{"compound": "HfZrN2F2", "space_group": "P-4m2", "system": "+3% uniaxial strain along [110]", "method": "GGA-PBE", "cell volume per atom [A^3/atom]": 11.8}
{"compound": "ZrTi3O8", "space_group": "P2", "method": "GFN1-xTB (tight binding)", "cell volume per atom [A^3/atom]": 9.7}
{"compound": "Al2O3", "space_group": "P-3m1", "measured": "Al2O3 (R-3c): volume = 8.50 Å³/atom (diffraction)", "method": "GGA-PBEsol", "cell volume per atom [A^3/atom]": 9.8}
{"compound": "AlVGe2", "space_group": "R3m", "system": "at 10 GPa", "method": "DFT-LDA", "cell volume per atom [A^3/atom]": 15.7}